Computed values

HSE06 hybrid DFT run on Sn2Cd2As3P (001) surface in C2, half a layer of As termination above Cd, from the bulk band edges finished: ionization energy = 4.87 eV
r2SCAN with HSE06 band edges run on MgSr2BaSi2O8 in P-3m1, Co on the Mg site (remark: further charges may be stable) finished: emission width at 300 K (hole capture at charge -1) = 0.70 eV
HSE06 hybrid DFT run on ZrHfO4 in Pc, complex formed by Y on the Hf site and Sr on the Hf site, an ordered alloy finished: metastable transition level above valence band (-1/-2) = 1.65 eV, metastable transition level below conduction band (-1/-2) = 3.93 eV, metastable transition level above valence band (-2/-3) = 1.26 eV, metastable transition level below conduction band (-2/-3) = 4.32 eV
HSE06 hybrid DFT run on Al2InSb3 in Cc, Sn on the In site finished: transition level above valence band (+1/0) = 1.34 eV, transition level below conduction band (+1/0) = 0.28 eV, transition level above valence band (0/-1) = 1.52 eV, transition level below conduction band (0/-1) = 0.10 eV
r2SCAN meta-GGA run on BaH2 in P63/mmc, (10-10) surface, ending in half a plane of H over BaH finished: surface energy = 0.50 J/m2
r2SCAN with HSE06 band edges run on monoclinic HfO2, interstitial N atom (remark: further charges may be stable) finished: transition level above valence band (0/-1) = 2.44 eV, transition level below conduction band (0/-1) = 3.25 eV, transition level above valence band (-1/-3) = 3.80 eV, transition level below conduction band (-1/-3) = 1.89 eV
r2SCAN with HSE06 band edges run on GeSi7 in P-43m, P on the Ge site, in the growth that favours it most finished: formation energy with Fermi level in mid gap = 0.17 eV
r2SCAN meta-GGA run on Ga2Ca3Ge4O14 (20-1) surface in C2, O termination above Ca and O, from the bulk band edges finished: electron affinity = 2.67 eV
r2SCAN meta-GGA run on SrRh2Ge2 in I4/mmm, dilute B solute on Ge's site finished: heat of solution at saturation = 0.40 eV, change of volume = -4.5 Å³ per solute atom
r2SCAN+rVV10 with HSE06 band edges run on 1T-HfS2 in P-3m1, P on the S site finished: unpaired electrons (charge +3) = 0.00, unpaired electrons (charge +1) = 0.00, unpaired electrons (charge 0) = 1, unpaired electrons (charge -1) = 0.00
r2SCAN meta-GGA run on ZnZr3 (100) surface in Pm-3n, Zr2Zn termination above Zr finished: work function = 3.96 eV
r2SCAN with HSE06 band edges run on SrZnSnP2O8 in P-1, Al on the Zn site, in the growth that favours it most finished: formation energy with Fermi level at valence band top (charge +1) = -1.57 eV, formation energy with Fermi level at valence band top (charge 0) = 1.38 eV, formation energy with Fermi level at valence band top (charge -1) = 5.82 eV
r2SCAN meta-GGA run on Fe3Co in I4/mmm, (001) surface, ending in 2 Fe over FeCo finished: work function = 3.72 eV
HSE06 hybrid DFT run on C6H6CdN10O2S in P-1 finished: calculated layer band gap = 4.16 eV
HSE06 hybrid DFT run on AlAg2BO4 (100) surface in I-4, O termination above O, from the bulk band edges finished: electron affinity = 4.14 eV
r2SCAN meta-GGA run on orthorhombic AgF2 (100) surface, half a layer of Ag termination above F finished: moment within spheres of topmost atoms (Ag) = 0.52 μB
r2SCAN+rVV10 run on AgBi2F12 in P-1, (001) surface, ending in F over F and BiF finished: surface energy = 0.16 J/m2
r2SCAN with HSE06 band edges run on Hf2N2S in Immm, F on S's site, in the growth that favours it most finished: formation energy with Fermi level at valence band top (charge +1) = -0.61 eV, formation energy with Fermi level at valence band top (charge 0) = 1.83 eV, formation energy with Fermi level at valence band top (charge -1) = 4.66 eV
r2SCAN with HSE06 band edges run on SrVO2(SeO3)F in Pbca, Sr vacancy finished: zero phonon line (electron capture at charge -1) = 2.70 eV, relaxation energy (electron capture at charge -1) = 0.94 eV, mean phonon energy (electron capture at charge -1) = 65 meV, lower bound on the Huang Rhys factor (electron capture at charge -1) = 14.6, classical barrier to nonradiative capture (electron capture at charge -1) = 0.82 eV, emission peak if radiative (electron capture at charge -1) = 1.76 eV
r2SCAN with HSE06 band edges run on AlGaP2 in R3m, P self-interstitial, in the growth that favours it most finished: formation energy with Fermi level at valence band top (charge +3) = 2.89 eV, formation energy with Fermi level at valence band top (charge +2) = 2.80 eV, formation energy with Fermi level at valence band top (charge +1) = 2.86 eV, formation energy with Fermi level at valence band top (charge 0) = 3.66 eV, formation energy with Fermi level at valence band top (charge -1) = 4.78 eV
HSE06 hybrid DFT run on rock salt NdN (100) surface, NdN termination above NdN, from the bulk band edges (remark: 4f levels left out) finished: electron affinity = 2.89 eV
r2SCAN+rVV10 with HSE06 band edges run on Bi2Mg2Ba in P-3m1, Er on the Ba site (remark: 4f levels left out) finished: transition level above valence band (+1/0) = 1.12 eV, transition level below conduction band (+1/0) = 0.00 eV
r2SCAN+rVV10 run on As2Te2.222Se0.778 in C2/m, random substitutional alloy finished: volume = 28.2 Å³/atom
r2SCAN+rVV10 with HSE06 band edges run on SrRa2Se3 in P-3m1, missing Ra atom, in the growth that favours it most finished: formation energy with Fermi level in mid gap = 1.32 eV
r2SCAN meta-GGA run on orthorhombic SrH2 (101) surface, SrH termination above H, from the bulk band edges finished: electron affinity = 0.68 eV
r2SCAN+rVV10 with HSE06 band edges run on K2GeAs2 in Ibam, missing K atom (remark: further charges may be stable) finished: transition level above valence band (0/-1) = 0.27 eV, transition level below conduction band (0/-1) = 1.30 eV
PBE0 run on hexagonal La2O3, complex formed by Sr on the La site and N on the O site (remark: the host may rearrange around N_O–Sr_La(+1); the host may rearrange around N_O(+2)) finished: binding energy (positive if they attract) (N_O(+2) + Sr_La(-1) → N_O–Sr_La(+1)) = 0.47 eV
r2SCAN meta-GGA run on Ti3O5 in C2/m finished: calculated band gap = 0.00 eV; vs measured: band gap 0.3 eV (single crystal, 295 K, onset of optical conductivity from polarized reflectivity)
r2SCAN with HSE06 band edges run on HfAs8O18 in C2/c, missing O atom, site 8f at 0.05 0.46 0.15, in the growth that favours it most (remark: further charges may be stable; From another starting structure this defect rearranged the whole cell, so a lower form exists, its energies are upper limits, and its levels may be wrong) finished: formation energy with Fermi level in mid gap = 0.77 eV
r2SCAN meta-GGA run on In3Ir2NiY3 in P-62m, dilute Ru dopant (remark: it replaces Ir; with a chemical potential of -1.14 eV for the replaced atom) finished: heat of solution from its element = 0.08 eV
HSE06 hybrid DFT run on MgLa2O4 (001) surface in I4/mmm, O termination above La, from the bulk band edges finished: ionization energy = 5.45 eV
r2SCAN with HSE06 band edges run on CaGe2O5 in Pbam, interstitial O (remark: further charges may be stable) finished: transition level above valence band (+1/0) = 1.31 eV, transition level below conduction band (+1/0) = 3.57 eV, transition level above valence band (0/-1) = 2.78 eV, transition level below conduction band (0/-1) = 2.09 eV, transition level above valence band (-1/-2) = 3.13 eV, transition level below conduction band (-1/-2) = 1.75 eV